At the HSE06 hybrid DFT level, Be₂B₂O₅ in C2, monoclinic shows a theoretical band gap of 7.96 eV.
According to HSE06 hybrid DFT, BeMg₄Si₅F₃₀ in R3̄, rhombohedral has a theoretical band gap of 10.38 eV.
According to r2SCAN meta-GGA, CuSc3O6 in R3 has a theoretical band gap of 1.25 eV.
According to r2SCAN+rVV10, ZrSeF₂ in Pnma, orthorhombic has a theoretical band gap of 2.22 eV.
According to r2SCAN+rVV10, Zr2SnO5 in P-1 has a theoretical band gap of 1.76 eV.
At the r2SCAN meta-GGA level, Al₂SiO₅ in C2/m, monoclinic shows a theoretical band gap of 5.83 eV. Measurements on Al2SiO5 (Pnma) find a band gap of 9.1 eV (single crystal, XPS valence edge plus core-level electron energy loss onset).
According to r2SCAN meta-GGA, Cr2ZrGeSe6 in Fdd2 has a theoretical band gap of 0.60 eV.
At the HSE06 hybrid DFT level, BaTe₃ in P4̄2₁m, tetragonal shows a theoretical band gap of 1.52 eV.
At the r2SCAN+rVV10 level, UAu₂Te₆ in Cmcm, orthorhombic shows a theoretical band gap of 0.00 eV.
According to r2SCAN+rVV10, TiPtBiO₆ in Pna2₁, orthorhombic has a theoretical band gap of 0.00 eV.
At the DFT (PBEsol) level, Cu₂Pd₃Ni in P3̄m1, trigonal shows a theoretical band gap of 0.00 eV.
According to HSE06 hybrid DFT, Hg₂XeF₆ in Cmce, orthorhombic has a theoretical band gap of 2.42 eV.